BaSbO3 in R-3, -0.75% (11-20) biaxial strain by HISS+SOC -> calculated Eg 2.2 eV [measured: unstrained BaSbO3 (breathing-distorted cubic perovskite, Fm-3m): smallest direct gap 2.54 eV (powder, 300 K, diffuse reflectance spectroscopy)]
MgIn2GeN4 in I-42m, using the MgIn2SnN4 cell parameters by HSE06 hybrid DFT -> lowest optical phonon frequency at Γ (imaginary shown as negative) 137.5 cm^-1
MgCdZn3O5 in R3m by DFT (PBEsol) -> volume 13 Å^3/atom
LiSbTe2 in P4mm by B3LYP -> volume 32 Å^3/atom
tetragonal yttrium orthoniobate by DSH -> calculated Eg (direct) 6.669 eV [measured: YNbO4 (C2/c): band gap 4.1 eV]
scandium oxyiodide in C2/m by r2SCAN+D3(BJ) -> unit-cell edge length a 19.36 angstrom, b-axis lattice constant 3.852 angstrom, unit-cell edge length c 7.192 angstrom, ρ_calc 4.662 g cm⁻³, mean nearest-neighbour (NN) spacing 2.404 angstrom, β (conventional cell) 93.51 ° [measured: a = 19.333, b = 3.861, c = 7.224 Å (on the paper's own axes)]
Rb2NaAsCl6 in Fm-3m by r2SCAN meta-GGA -> volume 28 Å^3/atom
MgO in Fm-3m, -1% uniaxial strain along [001] by r2SCAN meta-GGA -> ρ_calc 3.646 g cm⁻³, mean nearest-neighbour (NN) spacing 2.076 angstrom, minimum distance from O to its nearest neighbors 2.076 angstrom, largest O–ligand distance in the first coordination shell 2.103 angstrom, mean strain normal to the load axis 0.242 % [measured: unstrained MgO (periclase, Fm-3m): density 3.6 g/cm³ (specific gravity)]
Rb3CdH5 in I4/mcm by r2SCAN+D4 -> volume 21 Å^3/atom
As3P in P-3m1 by r2SCAN meta-GGA -> near-Fermi-level density of states (DOS, window half-width ≈ 0.4 eV) 0.127 states/eV per atom
HfRhSi2 in Pmn21, using the HfNiSi2 cell parameters by HSE06 hybrid DFT -> near-Fermi-level density of states (DOS, window half-width ≈ 0.2 eV) 0.262 states/eV per atom
LuTiGa in P4/nmm by DFT (PBEsol) -> E_form -0.4 eV/atom